Task: estimate the Stillinger-Weber (force field) result for ordered Cd0.375Zn0.625S (space group P3m1, #156) (remark: without LO-TO splitting).
Answer: maximum zone-center phonon frequency (no LO-TO splitting) 456 cm⁻¹

Task: estimate the PET-OMAD-S+D3(BJ) (machine-learned potential) result for ordered In0.5Ga0.5S (space group P-3m1, #164) (remark: without LO-TO splitting).
Answer: maximum zone-center phonon frequency (no LO-TO splitting) 331 cm⁻¹

Q: What does DFT-r2SCAN give for a 2D sheet of GeBi2Te4 (in-plane ε_xx = ε_yy = +1%) (remark: without LO-TO splitting)?
A: The maximum zone-center phonon frequency (no LO-TO splitting) is 150 cm⁻¹.

Q: What does DFT-r2SCAN give for cubic lithium bismuthide (uniaxial [111] strain of -2.25%, laterally clamped) (remark: without LO-TO splitting)?
A: The maximum zone-center phonon frequency (no LO-TO splitting) is 342 cm⁻¹.

Q: What does PET-OMat-S (machine-learned potential) give for MnTe2 (space group Fd-3m) (remark: without LO-TO splitting)?
A: The maximum zone-center phonon frequency (no LO-TO splitting) is 226 cm⁻¹.
When MnTe2 (Pa-3) is measured, the highest zone-centre phonon is 183 cm⁻¹ (single crystal, polarised Raman scattering).

Task: estimate the DFT-PBEsol result for AgRu (space group P-6m2) (remark: without LO-TO splitting).
Answer: maximum zone-center phonon frequency (no LO-TO splitting) 216 cm⁻¹

Task: estimate the EDIP (force field) result for 2H-SiC (space group P63mc) (+1.5% biaxial strain in the (0001) plane) (remark: without LO-TO splitting).
Answer: maximum zone-center phonon frequency (no LO-TO splitting) 1090 cm⁻¹
As measured, unstrained SiC (3C (zinc blende), F-43m) has a highest zone-centre phonon of 797.5 cm⁻¹ (292 K, FTIR reflectance).

Q: What does DFT-PBE give for Zr2TiO6 (space group Immm, #71) (under 1.5 GPa pressure) (remark: without LO-TO splitting)?
A: The maximum zone-center phonon frequency (no LO-TO splitting) is 645 cm⁻¹.